First-principles data

When Cs2AgI (space group R-3m) is calculated with HSE06, the theoretical E<sub>g</sub> is 2.08 eV. We ran HSE06 on KSbF<sub>6</sub> (space group Ccce, No. 68) and found that its theoretical E<sub>g</sub> is 7.77 eV. We ran optB86b-vdW on ordered Ta<sub>0.5</sub>Nb<sub>0.5</sub>S<sub>2</sub> (space group Pm, No. 6) and found that its theoretical E<sub>g</sub> is 0.00 eV. When KYZrS4 (space group P21/m) is calculated with r2SCAN+rVV10, the theoretical E<sub>g</sub> is 1.85 eV. When Sr<sub>2</sub>BiRuO<sub>6</sub> (strontium bismuth ruthenium oxide) (space group P2<sub>1</sub>/c, No. 14) is calculated with r²SCAN, the theoretical E<sub>g</sub> is 0.74 eV. When AgScSe<sub>2</sub> (silver scandium selenide) (space group R-3m, No. 166) is calculated with r²SCAN, the theoretical E<sub>g</sub> is 1.30 eV. When LiTaN<sub>2</sub> (lithium tantalum nitride) (space group I4<sub>1</sub>/amd, No. 141) is calculated with PBE, the theoretical E<sub>g</sub> is 0.10 eV. We ran HSE06 on FeBa<sub>2</sub>SbO<sub>6</sub> (space group Fm-3m, No. 225) and found that its theoretical E<sub>g</sub> is 3.40 eV. When CsNaGe2Cl6 (space group Fm-3m) is calculated with HSE06, the theoretical E<sub>g</sub> is 1.14 eV. In experiments on Li2GeO3 (Cmc21), the optical gap is 6.0 eV. We ran r2SCAN0 on Li<sub>2</sub>GeO<sub>3</sub> (space group Cmc2<sub>1</sub>, No. 36) and found that its theoretical E<sub>g</sub> is 7.01 eV. When Al<sub>3</sub>MgGeS<sub>5</sub> (space group P-3m1, No. 164) is calculated with HSE06, the theoretical E<sub>g</sub> is 0.80 eV. We ran HSE06 on Li<sub>5</sub>SiN<sub>3</sub> (space group C222<sub>1</sub>, No. 20) and found that its theoretical E<sub>g</sub> is 4.44 eV. We ran r2SCAN+rVV10 on TlI<sub>7</sub> (thallium iodide) (space group Pbam, No. 55) and found that its theoretical E<sub>g</sub> is 0.90 eV. We ran HSE06 on SrSO<sub>4</sub> (space group I-42m, No. 121) and found that its theoretical E<sub>g</sub> is 7.52 eV. We ran HSE06 on KCuS (potassium copper sulfide) (space group Cmcm, No. 63) and found that its theoretical E<sub>g</sub> is 2.61 eV. We ran r2SCAN+U+rVV10 on VTcBr<sub>6</sub> (vanadium technetium bromide) (space group P4<sub>2</sub>/m, No. 84) and found that its theoretical E<sub>g</sub> is 0.65 eV.